DFT results

When VFeCoPt in Pmmm is calculated with PET-OMat-S (machine-learned potential), the Voigt–Reuss–Hill shear modulus is 118.2 GPa, the Young's modulus E in the Hill approximation is 280.9 GPa, the Poisson's ratio (Hill) is 0.189, the longitudinal acoustic velocity (polycrystalline average) is 5.087 km/s, the shear sound speed (polycrystalline) is 3.151 km/s and the Debye temperature from elastic constants is 444.7 K.
We ran HSE06 on Au2MnSiSe4 in I-42m and found that its largest single-site spin moment (m_max) is 4.452 Bohr magnetons.
We ran WC on VFeCoAg in Pmmm (remark: doubtful) and found that its net magnetization is 0.23 μB/atom.
When tetragonal SrCuSF in P4/nmm is calculated with vdW-DF3-opt2, the atomic volume is 16.6 Å³ per atom. Experiment gives it a volume of 16.94 Å³/atom (diffraction).
When tetragonal LuCoC₂ in P4/nmm is calculated with mBEEF, the density of states within about 0.2 eV of the Fermi energy is 0.174 states/eV per atom.
We ran r²SCAN+D3(BJ) on trigonal V₂TeSe₆ in P3̄1m (on the lattice of Sn2TeSe6) and found that its net magnetization is 0.25 μB/atom.
We ran GGA-PBEsol on tetragonal YAlO₂S in P4mm (remark: doubtful) and found that its harmonic mean of the directional hole effective masses is 0.765 m₀.
We ran GGA-PBEsol on monoclinic Pd₂Au₃In₂ in C2/m and found that its a is 8.765 Å, its b lattice parameter is 4.138 Å, its unit cell dimension c is 6.732 Å, its calculated density is 14.28 g/cm3, its average nearest-neighbor distance is 2.788 Å and its β (conventional cell) is 100.1 °.
We ran r²SCAN50 on monoclinic Hf₃PtS₂Se₆ in P2/m (-0.5% uniaxial strain along [010]) and found that its calculated Eg (direct) is 3.132 eV.
We ran GGA-PBEsol on Pt2Ni3B2 in C2/m and found that its density of states within about 0.2 eV of the Fermi energy is 0.491 states/eV per atom.
We ran HSE06 on LaIn2BiSe4 in P2/m (-1.2% biaxial strain in the (010) plane) (remark: doubtful: the gap is so narrow that the bands may be crossed or inverted) and found that its calculated energy band gap is 0.14 eV.
We ran r²SCAN on hexagonal Zr₆FeGaSn in P6̄ (-2% biaxial strain in the (0001) plane) and found that its lattice strain Δd/d0 of the (0001) planes is 2.321 %.